Calculated properties

titanium orthosilicate in I-4m2, #119
functional: GGA-PBEsol
bulk modulus B<sub>0</sub>: 218 GPa

GaAl2As2Sb in I-4m2
functional: PET-OMat-S (machine-learned potential)
bulk modulus B<sub>0</sub>: 57 GPa

wurtzite ZnO in P63mc, at 6 GPa
functional: GGA-PBEsol
bulk modulus B<sub>0</sub>: 173 GPa
expt.: ZnO (wurtzite, P63mc) at ambient pressure: bulk modulus = 139 GPa

LaZn in Pm-3m, at 2 GPa
functional: GGA-PBEsol
bulk modulus B<sub>0</sub>: 61 GPa

B2 CoGa in Pm-3m
functional: GGA-PBEsol
bulk modulus B<sub>0</sub>: 202 GPa

LaRu<sub>2</sub>Si<sub>2</sub> in I4/mmm, #139
functional: GGA-PBEsol
bulk modulus B<sub>0</sub>: 137 GPa

ordered TaGe<sub>0.5</sub>Si<sub>1.5</sub> in P4mm, #99
functional: PET-MAD-S 1.6 (machine-learned potential)
bulk modulus B<sub>0</sub>: 153 GPa

YAuO<sub>2</sub> in P6<sub>3</sub>/mmc, #194
functional: GGA-PBEsol
bulk modulus B<sub>0</sub>: 126 GPa

MgCu<sub>2</sub> in P6/mmm, #191, with the lattice vectors of LaCu<sub>2</sub>
functional: GGA-PBEsol
bulk modulus B<sub>0</sub>: 14 GPa
expt.: unstrained MgCu2 (Fd-3m): bulk modulus = 88 GPa (single crystal, 300 K, adiabatic, from single-crystal elastic constants)

LiBGeS<sub>4</sub> in I-4, #82
functional: PET-OMat-S+D3(BJ) (machine-learned potential)
bulk modulus B<sub>0</sub>: 46 GPa

cubic potassium zinc fluoride
functional: GGA-PBEsol
bulk modulus B<sub>0</sub>: 80 GPa
expt.: bulk modulus = 79.97 GPa (perovskite, 295 K, adiabatic, ultrasonic pulse)

rosiaite (lead metaantimonate)
functional: GGA-PBEsol
bulk modulus B<sub>0</sub>: 102 GPa

rock-salt CaS in Fm-3m, +1.2% uniaxial strain along [001]
functional: GGA-PBEsol
bulk modulus B<sub>0</sub>: 60 GPa
expt.: unstrained CaS (Fm-3m): bulk modulus = 56.7 GPa (298 K, isothermal)

rhombohedral KO3Nb in R3m
functional: GGA-PBEsol
bulk modulus B<sub>0</sub>: 134 GPa
expt.: KO3Nb (perovskite, Amm2): bulk modulus = 138 GPa

ZrVC<sub>2</sub> in P4/mmm, #123
functional: GGA-PBEsol
bulk modulus B<sub>0</sub>: 259 GPa

hexagonal titanium diboride, under an applied pressure of 5 GPa
functional: GGA-PBEsol
bulk modulus B<sub>0</sub>: 284 GPa
expt.: TiB2 (P6/mmm) at ambient pressure: bulk modulus = 246 GPa (ceramic, average over several tests, plate impact tests)

ordered Si<sub>0.5</sub>Sn<sub>0.5</sub> in Imm2, #44
functional: GGA-PBEsol
bulk modulus B<sub>0</sub>: 56 GPa

Ti<sub>2</sub>HfC<sub>3</sub> in I4/mmm, #139
functional: PET-OMAD-S (machine-learned potential)
bulk modulus B<sub>0</sub>: 242 GPa

TaVN in P3m1, #156
functional: r²SCAN
bulk modulus B<sub>0</sub>: 267 GPa

CdZnSSe in P3m1, #156
functional: GGA-PBEsol
bulk modulus B<sub>0</sub>: 63 GPa

TiSiC<sub>2</sub> in P-4m2, #115
functional: PET-OMAD-S (machine-learned potential)
bulk modulus B<sub>0</sub>: 184 GPa

2H-SiC in P63mc, at 6 GPa
functional: GGA-PBEsol
bulk modulus B<sub>0</sub>: 246 GPa
expt.: SiC (phase not stated) at ambient pressure: bulk modulus = 224 GPa

SrMgSi in P-6m2, #187
functional: GGA-PBEsol
bulk modulus B<sub>0</sub>: 38 GPa

ordered Si<sub>0.5</sub>Ge<sub>0.25</sub>Sn<sub>0.25</sub> in Pmm2, #25, under biaxial strain of +0.75% in the (001) plane
functional: GGA-PBEsol
bulk modulus B<sub>0</sub>: 68 GPa

zinc-blende CdTe in F-43m, +1.5% uniaxial strain along [001]
functional: GGA-PBEsol
bulk modulus B<sub>0</sub>: 41 GPa
expt.: unstrained CdTe (F-43m): bulk modulus = 43.7 GPa

m-zirconia
functional: GGA-PBEsol
bulk modulus B<sub>0</sub>: 180 GPa
expt.: bulk modulus = 210 GPa (ZrO2 type, 7-coordinated)

ScGaPAs in R3m, #160, with the lattice vectors of InGaPAs
functional: GGA-PBEsol
bulk modulus B<sub>0</sub>: 68 GPa

B3 beryllium selenide
functional: GGA-PBEsol
bulk modulus B<sub>0</sub>: 81 GPa
expt.: bulk modulus = 92 GPa (zincblende)

NbSiC<sub>2</sub> in P6<sub>3</sub>mc, #186
functional: PET-OMat-S (machine-learned potential)
bulk modulus B<sub>0</sub>: 184 GPa

ordered Mg<sub>0.25</sub>Zn<sub>0.75</sub> in P6<sub>3</sub>/mmc, #194
functional: GGA-PBEsol
bulk modulus B<sub>0</sub>: 70 GPa

TaV<sub>3</sub> in Fm-3m, #225
functional: GGA-PBEsol
bulk modulus B<sub>0</sub>: 197 GPa

MgLi<sub>2</sub>O<sub>2</sub> in P-3m1, #164
functional: MACE-MPA-0+D3(BJ) (machine-learned potential)
bulk modulus B<sub>0</sub>: 116 GPa